Formula & Symmetry & Case & Functional & Remark & Result & experiment \\
\hline
Fe$_2$CoPdB$_2$ & Pma2, #28 & - & PET-OMat-S (machine-learned potential) & - & heat of formation -0.15 eV atom⁻¹ & - \\
ZrTiN$_2$O & Cc, #9 & - & PET-OMAD-S+D3(BJ) (machine-learned potential) & - & volume per atom 11.1 A^3/atom & - \\
YNbO4 & P-4m2 & - & HSE06@PBE & - & calculated min. direct gap 4.135 eV & YNbO4 (C2/c): band gap = 4.1 eV \\
LuAg$_2$GaO$_4$ & C2/m, #12 & - & GGA-PBE & doubtful & hole effective mass m$_h$* harmonically averaged over directions 2.878 m0 & - \\
gamma-InSe & R3m, #160 & - & PBE+D3(BJ) & - & heat of formation -0.47 eV atom⁻¹ & formation enthalpy = -118 kJ/mol, or -0.611 eV per atom (at 298 K) \\
NbSe$_2$ & P6$_3$/mmc, #194 & - & PBE+D3(BJ) & - & lattice constant a 3.424 angstrom; cell length c 12.17 angstrom; volumetric mass density 6.742 g/cm3; mean nearest-neighbor separation 2.593 angstrom; shortest bond length from Se to its first coordination sphere 2.593 angstrom; first-shell Se bond distance (max.) 2.593 angstrom & a = 3.45 Å (2H), density = 6.3 g/cm³ \\
TiOsSb & P31m & - & r²SCAN & - & heat of formation -0.26 eV atom⁻¹ & - \\
BiSbS$_3$ & - & 2D form, +3% biaxial strain in its plane & DFT-LDA & - & calculated energy band gap 0.49 eV & - \\
layered perovskite Sr$_2$RuO$_4$ & I4/mmm, #139 & -2.25% biaxial strain in the (001) plane & vdW-DF-cx & - & density of states within about 0.2 eV of the Fermi energy 0.409 states/eV per atom & - \\
BeLa$_2$Sb$_2$Te & P$\bar{6}$m2, #187 & - & PET-OMat-S (machine-learned potential) & - & volume per atom 39.0 A^3/atom & - \\
Zr$_6$Os$_6$FeGa$_{16}$ & Fm$\bar{3}$m, #225 & - & GGA-PBE & - & volume per atom 16.5 A^3/atom & - \\
Ba$_3$ZrSn$_2$O$_9$ & Cmmm, #65 & -1.5% biaxial strain in the (001) plane & SevenNet-0 (machine-learned potential) & - & strain energy 6.328 meV/atom; half-trace of the in-plane stress tensor (compression negative) -4.648 GPa & - \\